Simulation summary

PBEsol run on orthorhombic W2Co2CuAl3 in Pmmm, no. 47, at 12 GPa finished: atomic volume = 12.4 Å^3/atom
PBE run on Li2MnV3O8 in R3m finished: atomic volume = 10.3 Å^3/atom
PET-MAD-S 1.6 (machine-learned potential) run on δ-tungsten mononitride in P-6m2, no. 187, -3% biaxial strain in the (0001) plane finished: atomic volume = 9.7 Å^3/atom; vs expt.: unstrained WN (P-6m2): volume 10.23 Å³/atom (diffraction)
PET-OMAD-S (machine-learned potential) run on ScYAlN3 in P3m1 finished: atomic volume = 14.1 Å^3/atom
PET-OMAD-S (machine-learned potential) run on trigonal Li13Sn5 in P-3m1, no. 164, -0.8% uniaxial strain along [1-100] finished: atomic volume = 17.4 Å^3/atom; vs expt.: unstrained Li13Sn5 (P-3m1): volume 18.20 Å³/atom (diffraction)
LDA run on cubic ordered Rb0.75Na0.25LiS in P-43m, no. 215 finished: atomic volume = 25.1 Å^3/atom
SevenNet-0 (machine-learned potential) run on PrHg2 in P6/mmm (remark: not the ground state) finished: atomic volume = 26.5 Å^3/atom
PET-OMat-S+D3(BJ) (machine-learned potential) run on orthorhombic K2NiAs2 in Cmcm, no. 63, -2.4% biaxial strain in the (100) plane finished: atomic volume = 24.3 Å^3/atom; vs expt.: unstrained K2NiAs2 (Cmcm): volume 26.32 Å³/atom (diffraction)
SevenNet-l3i5 (machine-learned potential) run on orthorhombic TiNb in Cmmm, no. 65 finished: atomic volume = 17.7 Å^3/atom
PBE run on rhombohedral ordered Sc0.5In0.5N in R-3m, no. 166 finished: atomic volume = 12.3 Å^3/atom
PBEsol run on In2Ca2AsSb in P4mm finished: atomic volume = 28.1 Å^3/atom
PBE run on tetragonal WTiO4 in I-4m2, no. 119, -1% biaxial strain in the (001) plane finished: atomic volume = 11.0 Å^3/atom
PBEsol run on monoclinic ordered PdNiSi0.5Ge1.5 in Pm, no. 6, +2% biaxial strain in the (001) plane finished: atomic volume = 14.4 Å^3/atom
PBE run on cubic Zn2GaSi in Fm-3m, no. 225, at 4 GPa finished: atomic volume = 15.9 Å^3/atom
PBE run on hexagonal titanium nitride in P6_3/mmc, no. 194 finished: atomic volume = 9.9 Å^3/atom; vs expt.: TiN (Fm-3m): volume 9.51 Å³/atom (diffraction)
vdW-DF run on Sn3PtS8 in R-3m, -0.8% biaxial strain in the (0001) plane finished: atomic volume = 24.8 Å^3/atom